Zr4SiBi2 (I4/mcm)
functional: GGA-PBE
formation energy from the elements: -0.60 eV atom⁻¹

CrB3O6 (P63/mmc), bands: r2scan
functional: r²SCAN
bandwidth W of the frontier d states: 2.13 eV
dominant hopping parameter t for the frontier d bands: 0.511 eV
spread of the on-site energies of the frontier d orbitals: 0.23 eV

NbAl (Fd-3m)
functional: GGA-PBE
formation energy from the elements: -0.07 eV atom⁻¹

TiVF6 (R-3)
functional: r2SCAN+rVV10
magnetic moment: 0.38 μB/atom

LaY2O3Br3 (Pmmn)
functional: r²SCAN
magnetic moment: 0.00 μB/atom

BiB3O6 (R3)
functional: r²SCAN
electronic part of the relative permittivity at the r²SCAN level: 4.62
experiment: BiB3O6 (monoclinic, C2): electronic permittivity = 3.3 (single crystal, along c, 300 K, polarized IR reflectivity)

Nb9B2C8 (R-3m)
functional: r²SCAN
magnetic moment: 0.00 μB/atom

VFe2Ir3 (C2/m)
functional: r²SCAN
formation energy from the elements: -0.31 eV atom⁻¹

NiFeSiO4 (Imma)
functional: r2SCAN+U
formation energy from the elements: -2.11 eV atom⁻¹

Ni9O10 (C2/m)
functional: r2SCAN+U
remark: the magnetic order is undecided
site magnetic moment (max.): 1.69 Bohr magnetons
magnetisation μ0M: 0.00 T
magnitude of the spin polarization at the Fermi level: 100 %
ferromagnetic stabilization energy relative to the lowest competing magnetic order: -53 meV per magnetic atom

C4H2S4 (P1)
functional: HSE06+D3
formation energy from the elements: 0.23 eV atom⁻¹

WOCl3 (P42nm)
functional: r2SCAN+rVV10
cell volume per atom: 21.6 A^3/atom

CdAuI3 (I4122)
functional: GGA-PBE
cell volume per atom: 140.9 A^3/atom

RbSnBr3 (R3c)
functional: DD-RSH-CAM with spin-orbit coupling
theoretical DD-RSH-CAM direct–fundamental gap difference Eg,dir − Eg: 0.02 eV

CsRb2I2Br (I4/mmm)
functional: r2SCAN+rVV10
magnetic moment: 0.00 μB/atom

Li2CuGaP2 (P-4m2)
functional: r2SCAN+rVV10
calculated density: 3.94 g/cm^3
energy relative to the most stable decomposition products: 45 meV per atom
E_coh: 3.46 eV atom⁻¹

CuCl2 (C2/c)
functional: r2SCAN+D4
calculated density: 3.62 g/cm^3
experiment: CuCl2 (C2/m): density = 3.386 g/cm³ (anhydrous)

BiNiReO6 (P21)
functional: r2SCAN+U
cell volume per atom: 14.9 A^3/atom

ZnAl2Te4 (I-42m)
functional: HSE
theoretical E_gap: 1.84 eV

MoBeB (Cmcm)
functional: r²SCAN
formation energy from the elements: -0.06 eV atom⁻¹

GdCdCrS4 (Imma)
functional: GGA-PBE
magnetic moment: 0.57 μB/atom

L12 MnPd3 (Pm-3m)
functional: GGA-PBE
calculated density: 10.29 g/cm^3
energy relative to the most stable decomposition products: -16 meV per atom
E_coh: 3.97 eV atom⁻¹
N(EF): 1.02 per eV per atom

CaPa2As4 (I-42d)
functional: r²SCAN
formation energy from the elements: -1.22 eV atom⁻¹

Ti5SiAs2 (I4/mcm)
functional: GGA-PBEsol
calculated density: 5.79 g/cm^3
N(EF): 0.87 per eV per atom

Sr3Ta2O8 (R-3m)
functional: HSE
formation energy from the elements: -3.03 eV atom⁻¹

Cs4VSiP4 (P42/m)
functional: the learned potential PET-OMATPES, at its own relaxed structure and not DFT's
equilibrium volume predicted by a machine-learned interatomic potential: 35.00 A^3/atom
MLIP formation energy (MLIP-relaxed structures): -0.601 eV atom⁻¹
MLIP energy above competing phases (MLIP-relaxed structures): 34 meV per atom

HgSb2O6 (P-31m)
functional: HSE
cell volume per atom: 13.3 A^3/atom

U2O2Te (I4/mmm)
functional: r2SCAN+rVV10
site magnetic moment (max.): 2.19 Bohr magnetons
magnetisation μ0M: 0.00 T
ferromagnetic stabilization energy relative to the lowest competing magnetic order: -44 meV per magnetic atom

K2BaPo2 (C2/m)
functional: r²SCAN
cell volume per atom: 49.7 A^3/atom

Ti3Ta6C7Br2 (P3m1)
functional: r2SCAN+rVV10
formation energy from the elements: -0.92 eV atom⁻¹

TiF2 (P42/mnm)
functional: r2SCAN+U
theoretical lowest direct bandgap: 1.84 eV

Al2Si2O5F4 (P1)
functional: r²SCAN
magnetic moment: 0.00 μB/atom